{"formula": "Li3Y3Pd2PtSi3", "sg": "Imm2", "xc": "DFT (PBEsol)", "mean atomic volume [Å3/atom]": 16.2}
{"formula": "Sr2PtZn3Ga4", "sg": "P-4m2", "xc": "PET-OMat-S (machine-learned potential)", "mean atomic volume [Å3/atom]": 20.9}
{"formula": "KAu2P", "sg": "I-42d", "xc": "MACE-MPA-0 (machine-learned potential)", "remark": "doubtful", "mean atomic volume [Å3/atom]": 31.6}
{"formula": "ordered K2Au2Sn0.5Ge0.5", "sg": "C2", "xc": "DFT (PBEsol)", "mean atomic volume [Å3/atom]": 27.8}
{"formula": "FePdS2", "sg": "P-6m2", "case": "-1% [0001] uniaxial strain", "xc": "DFT-LDA", "remark": "doubtful", "mean atomic volume [Å3/atom]": 14.1}
{"formula": "HoY2O4I", "sg": "P4/mmm", "xc": "DFT (PBEsol)", "mean atomic volume [Å3/atom]": 17.4}
{"formula": "ordered Mg0.5Hg0.5S0.25Se0.75", "sg": "R3m", "xc": "r2SCAN meta-GGA", "mean atomic volume [Å3/atom]": 27.0}
{"formula": "Pb3Sn2HgTe6", "sg": "C2/m", "xc": "DFT (PBEsol)", "mean atomic volume [Å3/atom]": 31.3}
{"formula": "ZrNb2CrC4", "sg": "R3m", "xc": "MACE-MPA-0 (machine-learned potential)", "mean atomic volume [Å3/atom]": 11.0}
{"formula": "HfZr2Mg3", "sg": "I4/mmm", "case": "biaxial ε_∥ = -2%, (110) plane", "xc": "DFT (PBEsol)", "mean atomic volume [Å3/atom]": 20.9}
{"formula": "eta-AuSn4", "sg": "Ccce", "xc": "r2SCAN meta-GGA", "mean atomic volume [Å3/atom]": 25.5, "observed": "AuSn4 (Aea2): volume 24.84 Å³/atom (diffraction)"}
{"formula": "ordered CdHf0.5Ti0.5O3", "sg": "R3", "case": "+3% [0001] uniaxial strain", "xc": "HSE06 hybrid DFT", "mean atomic volume [Å3/atom]": 12.7}